Simulation summary

According to DFT (PBEsol), a slab model of the (110) surface of Pd (about 8 Å thick) has a near-Fermi-level density of states (DOS, window half-width ≈ 0.2 eV) of 2.421 states/eV per atom.
According to DFT (PBE), a S-on-N substitution (S_N) (next to 6 Zr) in N3TiVZr (space group P-3m1) (5.56% S) has a near-Fermi-level density of states (DOS, window half-width ≈ 0.4 eV) of 0.550 states/eV per atom.
According to HSE06@PBE, a sheet of BiSbS3 (space group Pnma) (2 layers) has an EA of 3.98 eV.
According to PBEsol+D3(BJ), ordered GaSe0.25S0.75 (space group Cm) has an electron effective mass of 0.17 m_e.
At the DFT (PBE) level, MoGeSi (space group Cmcm) (remark: doubtful) shows a near-Fermi-level density of states (DOS, window half-width ≈ 0.2 eV) of 0.139 states/eV per atom.
At the DFT (PBE) level, ZrWC2 (space group P-6m2) (remark: doubtful: it includes the strain energy of another functional's geometry) shows an enthalpy of formation of -0.42 eV/atom.
According to EAM (force field), MgPb (100) (space group Pmma) (13.3 Å film) has a specific surface energy of 0.42 J m⁻².
At the r2SCAN meta-GGA level, InGa2Al2Sb5 (space group R3m) (remark: doubtful: it includes the strain energy of another functional's geometry) shows an enthalpy of formation of -0.23 eV/atom.
According to r2SCAN meta-GGA, C3Nb2Ta (space group I4/mmm) (remark: doubtful: it includes the strain energy of another functional's geometry) has an enthalpy of formation of -0.71 eV/atom.
According to r2SCAN meta-GGA, a Cu-on-Cr substitution (CuCr) in CrPTi (space group P-62m) (1 in 9) has a substitution energy of 0.57 eV.
At the SevenNet-0 (machine-learned potential) level, Ca2F6Mg2O (space group Pmmn) shows a frequency of the highest optical mode at Γ in the computed cell of 496.5 cm^-1.
As measured, ZrO2 (phase not stated) has an electron affinity of 2.07 eV. At the PBE0@PBE level, the (100) surface of ZrO2 (space group Pca21) (5.3 Å film) shows an EA of 2.54 eV.
At the DFT (PBEsol) level, AsGa3NP (space group P21) shows a density ρ of 5.255 g/cm³, a mean nearest-neighbour distance of 2.113 angstrom, a unit-cell edge length a of 6.316 angstrom, a lattice parameter b of 5.979 angstrom, a c-axis lattice parameter of 6.347 angstrom and a lattice angle β of the conventional cell of 119.8 °.
At the DFT (PBEsol) level, O4TiV (100) (space group P-421m) (6.8 Å film) shows a largest atomic spin magnetic moment of 1.145 μ_B.
Measurements on bulk GeS0.5Se0.5 (alloy, Pnma) find a smallest direct gap of 1.38 eV (polarised absorption and photoreflectance). At the rev-vdW-DF2 level, a 2D sheet of ordered GeS0.5Se0.5 (space group Pmc21) (3 layers) shows a calculated direct band gap of 1.065 eV.
When GaSe (P63mc) is measured, the hole mass is 1.17 m_e (film, 3 layers, in the basal plane, room-temperature ARPES). At the GLLB-SC level, delta-GaSe (space group P63mc) shows a mh* (harmonic average over directions) of 0.324 m_e.